optB86b-vdW gives NbRuMo4 [P3m1] a calculated band gap of 0.00 eV. r2SCAN+rVV10 gives CaHfN2 [I41/amd] an electron band mass of 0.17 m0. evGW0@r2SCAN predicts that MgAl2Se4 spinel has a calculated direct band gap of 3.045 eV. r2SCAN+D3(BJ) gives 1T-hafnium(IV) selenide (1 GPa) a lowest optical phonon frequency at Γ (imaginary shown as negative) of 108.5 1/cm, an average κ_L at 300 K of 9.398 W m⁻¹ K⁻¹, a κ_ph(300 K) perpendicular to the c axis of 12.56 W m⁻¹ K⁻¹, a c-axis κ_lat at 300 K of 3.072 W m⁻¹ K⁻¹ and a directionally averaged lattice thermal conductivity at 300 K without isotope scattering of 9.525 W m⁻¹ K⁻¹. MVS predicts that GeSbTe3 [P2_1/m] (1 GPa) (remark: doubtful) has a N(E) within ~0.2 eV of E_F of 0.469 states/eV per atom. MACE-MPA-0 (machine-learned potential) predicts that CaPt3B [P-6m2] has a B_0 of 139 GPa. MS1 predicts that lanthanum yttriate (LaYO3) [P2_1/m] (remark: doubtful: it includes the strain energy of another functional's geometry) has a formation energy per atom of -3.63 eV per atom. DFT (PBEsol) predicts that Ce3CoSn [Pm-3m] has a volume per atom of 25.7 Å³/atom. DFT (r2SCAN) predicts that Ca3NBi [P6_3/mmc] has a formation energy per atom of -1.17 eV per atom. r2SCAN+D3(BJ)-ATM predicts that KSrRhH6 [F-43m] has a lowest optical phonon frequency at Γ (imaginary shown as negative) of 124.6 1/cm, a mean high-frequency relative permittivity of 3.424, a polarization-averaged long-wavelength refractive index of 1.850 and a n_e − n_o of 0.000. DFT (PBEsol) predicts that Pt2InZn [Pmmm] has a volume per atom of 15.6 Å³/atom. LAK gives CsRbPb2STe2 [Cm] (+3.6% shear deformation between [001] and [010]) a calculated direct band gap of 1.570 eV. DFT (r2SCAN) predicts that L12 TiRh3 has a volume per atom of 13.9 Å³/atom. In experiments on it, the volume is 13.96 Å³/atom (diffraction). DFT (PBEsol) predicts that SrMg2PtIn [I4mm] has a resistivity ρ at 300 K of 14.7 μΩ·cm. DFT (r2SCAN) gives MgYAuGa [F-43m] (+2% strain along [110], no Poisson relaxation) a lowest optical phonon frequency at Γ (imaginary shown as negative) of 75.58 1/cm. r2SCAN+D3(BJ) gives Bi3SbTe6 [Pm] a maximum phonon frequency at Γ (simulation cell) of 156.1 1/cm and a mixing enthalpy with respect to R-3m Sb2Te3 and R-3m Bi2Te3 of 1.624 meV atom⁻¹. HSEsol predicts that LaIrZn [P-6m2] (+1.6% strain applied along the [1-100] axis) has a calculated band gap of 0.00 eV. DFT (PBEsol) gives Hf4GeC2S [P-6m2] a N(E) within ~0.2 eV of E_F of 0.323 states/eV per atom, a Voigt–Reuss–Hill shear modulus of 119.4 GPa, a Hill Young's modulus E_H of 291.7 GPa, a C11 of 309.8 GPa, a C12 of 88.12 GPa and a C13 of 114.3 GPa. TASK gives LuGaSe2 [R-3m] a harmonic mean of the directional hole effective masses of 0.224 m0. GLLB-SC predicts that Ba2Hf3S8 [C2/m] (remark: doubtful) has a harmonic mean of the directional hole effective masses of 1.660 m0. DFT (PBEsol) predicts that Cs4Au2PAs [Amm2] (remark: doubtful) has a mean high-frequency relative permittivity of 7.566 and a polarization-averaged long-wavelength refractive index of 2.751. DFT (PBEsol) gives LaCuAl3 [I4mm] (remark: without LO-TO splitting) a highest-frequency Γ mode without LO–TO splitting of 334 1/cm. hybrid DFT (HSE06) predicts that PdAu3 [I4/mmm] (remark: doubtful: it includes the strain energy of another functional's geometry) has a ΔE relative to Pmm2 of -40.78 meV atom⁻¹. DFT (r2SCAN) predicts that LaSe2 [Immm] (+2.25% biaxial strain in the (010) plane) has a lowest optical phonon frequency at Γ (imaginary shown as negative) of -48.55 1/cm, a mean high-frequency relative permittivity of 6.405 and a polarization-averaged long-wavelength refractive index of 2.531. DFT (r2SCAN) predicts that barium triselenide (BaSe3) [Cmcm] has a lattice constant a of 8.448 Å, a lattice parameter b of 10.81 Å, a c-axis lattice parameter of 6.010 Å, a D_calc of 4.527 g/cc, a mean nearest-neighbour distance of 2.596 Å and an average distance between Ba and its 10 nearest neighbours of 3.443 Å. When BaSe3 (BaS3 type, P-421m) is measured, the density is 5.52 g/cm³ (X-ray powder diffraction). DFT (r2SCAN) predicts that MgCd2Te3 [Cmc2_1] (-2.25% strain applied along the [001] axis) has a distance from Mg to its farthest first-shell neighbor of 2.792 Å and an average transverse strain of 0.673 %. PET-OMAD-S+D3(BJ) (machine-learned potential) predicts that HRhS2 [Pmn2_1] ((010)-plane biaxial strain: +1%) has a volume per atom of 14.6 Å³/atom. DFT (r2SCAN) predicts that Ba2ZrMnO6 [Fm-3m] (remark: not the ground state) has a formation energy per atom of -3.08 eV per atom. r2SCAN+D3(BJ) gives Sb8Te11S [Pm] a maximum phonon frequency at Γ (simulation cell) of 280.8 1/cm and a mixing enthalpy with respect to Pnma Sb2S3 and Pnma Sb2Te3 of 7.443 meV atom⁻¹. HSEsol predicts that Y2ScInN4 [P4/mmm] has a calculated direct band gap of 0.785 eV. DFT (PBEsol) gives Sr3V2O6 [I4/mmm] (remark: doubtful) a volume per atom of 13.1 Å³/atom. DFT (r2SCAN) predicts that TiNbNi2Zn2 [P-3m1] (10 GPa) has a volume per atom of 12.7 Å³/atom.